Computed values

Crystal  Symmetry  Case  measured  Functional  Remark  Result
beta-distrontium silicate  -  In_Si, on 1 of 4 sublattice sites  -  HSE  -  computed widest gap near the Fermi level 2.596 eV; computed gap between filled and empty levels 2.376 eV; net spin moment of the cell 1 μB; largest spin moment on one atom 0.493 μB
Ag2Cr2O7 (disilver dichromate)  C2/m  Co_Ag, on 1 of 6 sublattice sites  -  HSE  doubtful  computed widest gap near the Fermi level 0.880 eV; computed gap between filled and empty levels 0.098 eV; net spin moment of the cell 2 μB; largest spin moment on one atom 2.690 μB
NiMoF6  R-3  -  -  r2SCAN+rVV10  -  computed widest gap near the Fermi level 1.082 eV; computed gap between filled and empty levels 0.560 eV
Bi4As2S3  P-3m1  Br substituting for S (3-fold site), 1 in 12  -  HSE06+D3(BJ)  -  computed widest gap near the Fermi level 0.788 eV; computed gap between filled and empty levels 0.000 eV
MoPt7N16  P1  close pair  -  r2SCANh  -  computed widest gap near the Fermi level 0.413 eV; computed gap between filled and empty levels 0.413 eV; net spin moment of the cell 2 μB; largest spin moment on one atom 0.665 μB
Mg2Cd3Te5  Cm  Sb substituting for Cd (site 1 of 3), 1 in 9  Cd0.6Mg0.4Te (alloy, F-43m): band gap 2.35 eV (film, 5 K)  WC  doubtful  computed widest gap near the Fermi level 0.599 eV
AgAlS2 (silver thioaluminate)  P3m1  Bi_Ag, on 1 of 9 sublattice sites  undoped AgAlS2 (I-42d): band gap 3.13 eV (single crystal, room-temperature gap)  HSE  -  computed widest gap near the Fermi level 0.719 eV; computed gap between filled and empty levels 0.704 eV; net spin moment of the cell 2 μB; largest spin moment on one atom 0.424 μB
GeS2 (germanium disulphide)  I-42d  Al_Ge, 25% Al substitution  undoped GeS2 (amorphous): optical gap 3.2 eV (298 K, approximate)  DD-RSH-CAM  -  computed widest gap near the Fermi level 3.338 eV; computed gap between filled and empty levels 0.000 eV; net spin moment of the cell 1 μB; largest spin moment on one atom 0.139 μB